Comparing methods with experiment: Debye temperature

2H-MoS2 (P63/mmc): calculated: r2SCAN+rVV10 328 K | lab: 290 K (calorimetric, fit at T near theta/2)
LuNiAl (P-62m): calculated: DFT (r2SCAN) 274 K | lab: 247 K (calorimetric, heat capacity)
ThCoGa4 (Cmcm): calculated: DFT (r2SCAN) 322 K | lab: 288 K (single crystal, calorimetric, specific heat)
B1 SrO: calculated: hybrid DFT (HSE06) 439.4 K; DFT (PBE) 426.8 K; DFT (LDA) 454.1 K; DFT (r2SCAN) 442.9 K; SevenNet-l3i5+D3(BJ) (machine-learned potential) 432.8 K | lab: 437.8 K (rock salt, 298 K, from elastic constants, Hill average of single-crystal elastic constants, ultrasonic pulse); 446 K (rock salt, calorimetric, from very high temperature heat capacity); 438.1 K (rock salt, 298 K, from elastic constants, Hill average of single-crystal elastic constants, ultrasonic pulse); 438.5 K (rock salt, 296 K, from elastic constants, Hill average of single-crystal elastic constants, ultrasonic pulse)